First-principles data

π-Al9FeMg3Si5
functional: r²SCAN
highest mode slope: 6.5 cm-1/GPa
highest mode Gruneisen parameter: 1.48
least Gruneisen parameter of modes from 50 cm-1: 0.9
bulk modulus: 90 GPa

Bi2Ba5O2 in P4/mmm
functional: r²SCAN+rVV10
highest mode slope: 4.7 cm-1/GPa
highest mode Gruneisen parameter: 0.54
least Gruneisen parameter of modes from 50 cm-1: 0.54
bulk modulus: 40 GPa

Ba2Bi3 in Immm
functional: r²SCAN+rVV10
highest mode slope: 6.2 cm-1/GPa
highest mode Gruneisen parameter: 2.10
least Gruneisen parameter of modes from 50 cm-1: 1.1
bulk modulus: 37 GPa

Ni4Ir in I4/m
functional: r²SCAN
highest mode slope: 2.6 cm-1/GPa
highest mode Gruneisen parameter: 2.44
least Gruneisen parameter of modes from 50 cm-1: 1.8
bulk modulus: 238 GPa

GaHf3N2 in P63/mmc
functional: r²SCAN
highest mode slope: 3.8 cm-1/GPa
highest mode Gruneisen parameter: 1.41
least Gruneisen parameter of modes from 50 cm-1: 1.36
bulk modulus: 196 GPa

stannite-type SnHgCu2S4
functional: r²SCAN
highest mode slope: 6.8 cm-1/GPa
highest mode Gruneisen parameter: 1.41
least Gruneisen parameter of modes from 50 cm-1: 0.1
bulk modulus: 71 GPa

rock-salt HgTe in Fm-3m
functional: r²SCAN+rVV10
highest mode slope: 5.4 cm-1/GPa
highest mode Gruneisen parameter: 3.60
least Gruneisen parameter of modes from 50 cm-1: 3.6
bulk modulus: 58 GPa
experiment: HgTe (zincblende, F-43m): bulk modulus = 43 GPa

LaNiSn in Pnma
functional: r²SCAN
highest mode slope: 6.7 cm-1/GPa
highest mode Gruneisen parameter: 2.47
least Gruneisen parameter of modes from 50 cm-1: 0.7
bulk modulus: 69 GPa

AuTa5S in F-43m
functional: r²SCAN
highest mode slope: 4.6 cm-1/GPa
highest mode Gruneisen parameter: 2.69
least Gruneisen parameter of modes from 50 cm-1: 0.6
bulk modulus: 200 GPa

Ni3B (trinickel boride) in Cmcm
functional: r²SCAN
highest mode slope: 2.9 cm-1/GPa
highest mode Gruneisen parameter: 1.15
least Gruneisen parameter of modes from 50 cm-1: 1.1
bulk modulus: 240 GPa

Au2BaS2 in I41/amd
functional: r²SCAN+rVV10
highest mode slope: 6.2 cm-1/GPa
highest mode Gruneisen parameter: 0.71
least Gruneisen parameter of modes from 50 cm-1: -0.8
bulk modulus: 40 GPa

CdAg2GeS4 in Pmn21
functional: r²SCAN
highest mode slope: 7.5 cm-1/GPa
highest mode Gruneisen parameter: 1.14
least Gruneisen parameter of modes from 50 cm-1: 0.2
bulk modulus: 58 GPa

Sr4IrO6 in R-3c
functional: r²SCAN
highest mode slope: 4.9 cm-1/GPa
highest mode Gruneisen parameter: 0.89
least Gruneisen parameter of modes from 50 cm-1: 0.63
bulk modulus: 106 GPa

spinel Cr2ZnSe4
functional: r²SCAN
highest mode slope: 5.2 cm-1/GPa
highest mode Gruneisen parameter: 1.37
least Gruneisen parameter of modes from 50 cm-1: -0.1
bulk modulus: 78 GPa
experiment: bulk modulus = 74.2 GPa (powder, 300 K, synchrotron XRD in diamond anvil cell)

AlPd in P213
functional: r²SCAN
highest mode slope: 3.8 cm-1/GPa
highest mode Gruneisen parameter: 1.87
least Gruneisen parameter of modes from 50 cm-1: 1.4
bulk modulus: 166 GPa

dolomite-type barium titanium borate
functional: r²SCAN
highest mode slope: 7.2 cm-1/GPa
highest mode Gruneisen parameter: 0.50
least Gruneisen parameter of modes from 50 cm-1: -2.8
bulk modulus: 86 GPa

Sc3PdAu2In3 in P-62m
functional: r²SCAN
highest mode slope: 4.9 cm-1/GPa
highest mode Gruneisen parameter: 2.36
least Gruneisen parameter of modes from 50 cm-1: 1.4
bulk modulus: 100 GPa

Zn2TeSe in I-42d
functional: r²SCAN+rVV10
highest mode slope: 7.2 cm-1/GPa
highest mode Gruneisen parameter: 1.99
least Gruneisen parameter of modes from 50 cm-1: -1.4
bulk modulus: 59 GPa

WZ gallium(III) arsenide
functional: r²SCAN
highest mode slope: 4.3 cm-1/GPa
highest mode Gruneisen parameter: 1.18
least Gruneisen parameter of modes from 50 cm-1: -1.2
bulk modulus: 72 GPa
experiment: GaAs (F-43m): bulk modulus = 75.4 GPa (298 K, adiabatic)

h-ferrosoferric oxide in Cmcm
functional: r²SCAN+U
highest mode slope: 3.3 cm-1/GPa
highest mode Gruneisen parameter: 1.06
least Gruneisen parameter of modes from 50 cm-1: 0.88
bulk modulus: 196 GPa
experiment: Fe3O4 (magnetite (spinel), Fd-3m): bulk modulus = 183 GPa (298 K, K' fixed at 4.0)

TaMoO4 in Cmmm
functional: r²SCAN+U
highest mode slope: 4.5 cm-1/GPa
highest mode Gruneisen parameter: 1.24
least Gruneisen parameter of modes from 50 cm-1: -6.3
bulk modulus: 223 GPa

FeTi3S6 in P-31c
functional: r²SCAN
remark: In frozen waves, with the same functional and other k-points, the mode nearest to the one at 73 cm⁻¹ lies at 84, so that frequency is doubtful; In frozen waves, with the same functional and other k-points, the mode nearest to the one at 102 cm⁻¹ lies at 116, so that frequency is doubtful
highest mode slope: 2.5 cm-1/GPa
highest mode Gruneisen parameter: 0.48
least Gruneisen parameter of modes from 50 cm-1: -0.8
bulk modulus: 71 GPa

Li4GeO4 in Cmcm
functional: r²SCAN
highest mode slope: 6.4 cm-1/GPa
highest mode Gruneisen parameter: 0.76
least Gruneisen parameter of modes from 50 cm-1: -0.1
bulk modulus: 91 GPa

Hf (hafnium metal) in P63/mmc
functional: r²SCAN
highest mode slope: 1.8 cm-1/GPa
highest mode Gruneisen parameter: 1.70
least Gruneisen parameter of modes from 50 cm-1: -0.6
bulk modulus: 106 GPa
experiment: Hf (phase not stated): bulk modulus = 109 GPa (measurement temperature between 1 and 300 K)

HfZrO4 (hafnium zirconate) in P-4m2
functional: r²SCAN
highest mode slope: 3.2 cm-1/GPa
highest mode Gruneisen parameter: 0.90
least Gruneisen parameter of modes from 50 cm-1: -1.59
bulk modulus: 188 GPa

chalcopyrite ZnGeAs2 in I-42d
functional: r²SCAN
highest mode slope: 4.7 cm-1/GPa
highest mode Gruneisen parameter: 1.21
least Gruneisen parameter of modes from 50 cm-1: -1.1
bulk modulus: 70 GPa

SrPt2 in Fd-3m
functional: r²SCAN
highest mode slope: 4.1 cm-1/GPa
highest mode Gruneisen parameter: 2.78
least Gruneisen parameter of modes from 50 cm-1: 1.1
bulk modulus: 130 GPa

Ca6Cu2Sn7 in C2/m
functional: r²SCAN
highest mode slope: 6.0 cm-1/GPa
highest mode Gruneisen parameter: 1.47
least Gruneisen parameter of modes from 50 cm-1: 1.1
bulk modulus: 48 GPa

1T-zirconium(IV) selenide in P-3m1
functional: r²SCAN+rVV10
highest mode slope: 3.2 cm-1/GPa
highest mode Gruneisen parameter: 0.37
least Gruneisen parameter of modes from 50 cm-1: 0.37
bulk modulus: 29 GPa

epsilon-NbN in P63/mmc
functional: r²SCAN
highest mode slope: 2.6 cm-1/GPa
highest mode Gruneisen parameter: 1.53
least Gruneisen parameter of modes from 50 cm-1: 1.53
bulk modulus: 312 GPa
experiment: NbN (hexagonal epsilon, P63/mmc): bulk modulus = 373 GPa (ceramic, 300 K, ultrasonic measurements)

Sb8Te9 in R-3m
functional: r²SCAN+rVV10
highest mode slope: -0.4 cm-1/GPa
highest mode Gruneisen parameter: -0.07
least Gruneisen parameter of modes from 50 cm-1: -0.07
bulk modulus: 30 GPa

Sc2Co3Si in P63/mmc
functional: r²SCAN
highest mode slope: 5.1 cm-1/GPa
highest mode Gruneisen parameter: 1.93
least Gruneisen parameter of modes from 50 cm-1: 0.51
bulk modulus: 136 GPa